DFT results

At the GGA-PBE level, AlO(OH) [R3m] (no spin) shows a volume of 8 Å³ per atom. Measurements on AlO(OH) (Pnma) find a volume of 7.37 Å³/atom (diffraction).
According to r²SCAN+rVV10, Tl2AuTaTe4 [I-42m] has a total magnetic moment per atom of 0.0 μ_B/atom.